When rhombohedral ordered Ga0.875Al0.125P [R3m] is calculated with r²SCAN (remark: without LO-TO splitting), the highest optical phonon frequency at Γ is 465 1/cm. When θ-TaN [P-6m2] (+1.5% biaxial strain in the (10-10) plane) is calculated with MS-B86bl, the average DOS within approximately ±0.2 eV of the Fermi level is 0.029 states/eV per atom, the energy relative to the unstrained structure is 11.61 meV/atom and the avg. in-plane stress (+ = tension) is 11.33 GPa. We ran r2SCAN+D3(BJ) on cubic BiLuSrBaO6 [F-43m] and found that its me* is 0.32 m0. We ran PET-OMAD-S (machine-learned potential) on orthorhombic W4TaAl [Cmmm] (remark: without LO-TO splitting) and found that its highest optical phonon frequency at Γ is 302 1/cm. We ran r2SCAN+rVV10 on tetragonal AgCoV4 [P4/mmm] and found that its average DOS within approximately ±0.2 eV of the Fermi level is 1.053 states/eV per atom. When monoclinic Bi3Al3Cd2ZnTe3 [Cm] is calculated with HSE06, the calculated band gap Eg is 0.71 eV. We ran LDA on hexagonal AlB2 [P6/mmm] (under uniaxial strain of -1.2% in the [11-20] direction) (remark: without LO-TO splitting) and found that its highest optical phonon frequency at Γ is 1034 1/cm. In experiments on unstrained AlB2 (hexagonal AlB2-type, P6/mmm), the highest zone-centre phonon is 980 cm⁻¹ (Raman scattering). When V6AlZn [Pm-3] is calculated with r2SCAN+rVV10, the average DOS within approximately ±0.2 eV of the Fermi level is 1.737 states/eV per atom. We ran MACE-MPA-0 (machine-learned potential) on monoclinic PdNb4 [C2/m] and found that its bulk modulus B is 192 GPa. When BaSrAgBi [F-43m] is calculated with evGW0@r2SCAN, the calculated lowest direct band-gap energy E_dir is 0.807 eV. When Ir3Ge [I4/mcm] is calculated with PBEsol, the elastic constant C33 is 499.2 GPa, the elastic constant C44 is 112.6 GPa, the maximum zone-centre phonon frequency ω_max of the modelled cell is 292.3 1/cm, the Poisson's ratio (Voigt–Reuss–Hill average) is 0.324, the longitudinal acoustic velocity (polycrystalline average) is 5.005 km/s and the transverse elastic wave velocity in the polycrystal is 2.554 km/s. We ran HSE06 on Ag2TlInI4 [P2/m] and found that its calculated band gap Eg is 2.34 eV. When tetragonal Ba3SiSe5 [I4/mcm] is calculated with r²SCAN, the me* is 0.51 m0. When monoclinic LiNa2N9 [C2/m] is calculated with sX-LDA, the calculated band gap Eg is 4.72 eV. We ran HSE06 on tetragonal Ga2CaTe4 [P-42m] and found that its calculated band gap Eg is 1.26 eV. When AlB4N5 [R3m] (at 10 GPa) is calculated with PET-OMAD-S (machine-learned potential), the cell volume per atom is 6.5 Å3/atom.